## (0 1 0) AlGa2As3 surface (space group Imm2, #44), film 6.0 angstroms in thickness
HSE06@PBE results
calculated direct band gap: 1.401 eV

## titanium dioxide-II
DFT-PBEsol results
calculated E_g: 2.65 eV
expt.: TiO2 (Pbcn): band gap = 3.18 eV (powder, nanostructure, valence-loss EELS and UV-VIS diffuse reflectance)

## (0 0 1) calcium iodide surface (space group Pnnm, #58), film 6.8 angstroms in thickness
SevenNet-0 (machine-learned potential) results
surface energy σ: 0.25 J/m^2

## Zn2MnCd3O6 (space group Cm, #8)
TPSS results
net magnetization: 0.40 Bohr magnetons per atom

## (0 1 0) Au2K2GeSe4 surface (space group Fddd, #70), film 7.0 angstroms in thickness
DFT-r2SCAN results
IP: 5.35 eV

## (0 1 0) Zn3MgO4 surface (space group Amm2, #38), film 4.0 angstroms in thickness
DFT-PBE results
electron work function: 5.59 eV

## (1 1 0) TiTaSi4 surface (space group F222, #22), film 4.1 angstroms in thickness
DFT-PBE results
near-Fermi-level density of states (DOS, window half-width ≈ 0.2 eV): 0.686 states/eV per atom

## Zn2Mg2CoO5 (space group Imm2, #44)
DFT-PBE results
mass density: 5.372 g/cm³
average distance from each atom to its closest neighbor: 2.129 Å
lattice parameter a: 3.016 Å
b: 4.292 Å
c-axis lattice parameter: 15.20 Å
mean nearest-neighbour (NN) distance of zinc for a coordination number of 6: 2.151 Å

## (1 1 0) ZrHf2CN2 surface (space group I4mm, #107), film 4.5 angstroms in thickness
DFT-PBEsol results
remark: doubtful
near-Fermi-level density of states (DOS, window half-width ≈ 0.2 eV): 0.416 states/eV per atom

## Ge2SbInS5 (space group P3m1, #156)
HSE06@PBE results
calculated direct band gap: 1.207 eV

## MoGe2 (space group Pnma), (001) surface, 4.3 Å film
DFT-PBE results
near-Fermi-level density of states (DOS, window half-width ≈ 0.2 eV): 0.798 states/eV per atom

## NiCoGeSi3 (space group R3m, #160), Al-on-Ni substitution, 1-in-4 replacement
DFT-PBE results
substitution energy E_sub: 2.63 eV

## (0 0 1) tantalum pentoxide surface (space group C2/m, #12), film 10.3 angstroms in thickness
DFT (LDA) results
electron affinity: 4.60 eV
expt.: Ta2O5 (phase not stated): electron affinity = 3.3 eV

## TiHf3CN3 (space group R3m, #160), B-on-N substitution (site 1 of 3), 8.33% B doping
BLYP results
near-Fermi-level density of states (DOS, window half-width ≈ 0.4 eV): 0.296 states/eV per atom

## Cd8Se3Te5 (space group Pm), In substituting for Cd (site 6 of 8), 6.25% In
DFT-PBEsol results
remark: doubtful
total spin magnetic moment of the cell: 0.243 μB
largest atomic spin magnetic moment: 0.032 μB

## GaInSSe (space group R3m, #160)
PBE+D3 results
calculated widest band gap in the vicinity of the Fermi level: 0.568 eV
calculated HOMO-LUMO energy gap ΔE_HL: 0.568 eV

## SnPbSi3CGe4 (space group Cm)
DFT-PBE results
near-Fermi-level density of states (DOS, window half-width ≈ 0.4 eV): 0.189 states/eV per atom

## In2H2ClF3 (space group Fmmm, #69)
PET-MAD-S 1.6 (machine-learned potential) results
E_form: -1.48 eV per atom

## tetragonal FeTe (space group P4/nmm), neutral Fe interstitial, 32-atom cell
r²SCAN+rVV10 results
near-Fermi-level density of states (DOS, window half-width ≈ 0.4 eV): 0.548 states/eV per atom
DOS spin polarization near E_F: -1.27 %
total spin magnetic moment of the cell: 45.49 μB
largest atomic spin magnetic moment: 2.872 μB

## In5P4Sb (space group R3m, #160)
DFT-PBEsol results
lattice parameter a: 4.242 Å
c-axis lattice parameter: 52.21 Å
mass density: 5.018 g/cm³
average distance from each atom to its closest neighbor: 2.568 Å
min. internuclear distance: 2.529 Å

## Ga4YTb (space group P6/mmm, #191), neutral Y antisite on the Tb site, 24-atom host supercell
DFT-r2SCAN results
remark: doubtful
near-Fermi-level density of states (DOS, window half-width ≈ 0.4 eV): 0.650 states/eV per atom
DOS spin polarization near E_F: -42.36 %

## Bi2Sb2SeTe5 (space group Cm, #8), neutral Bi vacancy (site 2 of 2), 30-atom host supercell
r²SCAN+rVV10 results
remark: doubtful: the moment doesn't fit the electron count, so bands are partly filled on this k-mesh
total spin magnetic moment of the cell: 1.617 μB
largest atomic spin magnetic moment: 0.223 μB

## alpha-cristobalite-like CO2 (space group P41212), (001) surface, 5.6 Å film
DFT-r2SCAN results
electron affinity: 3.49 eV

## (10-10) CuNiSb2 surface (space group P-3m1, #164), film 14.0 angstroms in thickness
DFT-PBEsol results
surface energy σ: 0.86 J/m^2

## (0 1 0) disilicon dinitride oxide surface (space group Cmc21, #36), film 8.3 angstroms in thickness
SevenNet-0 (machine-learned potential) results
surface energy σ: 2.12 J/m^2

## (1 1 0) NiCo surface (space group P4/mmm, #123), film 5.2 angstroms in thickness
DFT-PBEsol results
surface energy σ: 2.87 J/m^2

## tantalum carbide, (110) film, around 9 angstroms thick, outermost tantalum swapped out for hafnium
DFT-PBE results
electron work function: 3.35 eV

## gallium nitride (space group P63mc, #186), Cd-on-Ga substitution, doped at 1 in 18, biaxially strained by +4.5% in the (0001) plane
MACE-MPA-0 (machine-learned potential) results
substitution energy E_sub: 1.87 eV

## Al6As4SbP (space group Cm, #8)
DFT-PBE results
hole conductivity effective mass (directional harmonic mean): 0.239 m0
G_H: 38.53 GPa
aggregate Young's modulus Y (VRH): 96.71 GPa
max. Γ phonon freq. (computed cell): 388.2 cm-1
ΔE_mix vs. Imm2 Al3As2Sb and Imm2 Al3As2P: 9.679 meV atom⁻¹

## Al2In5P6As (space group Imm2, #44)
PET-OMat-S (machine-learned potential) results
bulk modulus B: 62 GPa

## 1T-tin diselenide (space group P-3m1, #164), sheet, 3-layer-thick film
DFT (LDA) results
electron affinity: 5.48 eV
expt.: SnSe2 (P-3m1): electron affinity = 5.18 eV (n-type)

## PdMnGe (space group P-62m, #189)
DFT-PBEsol results
V/N: 14.2 Å³ per atom
expt.: volume = 15.17 Å³/atom (diffraction)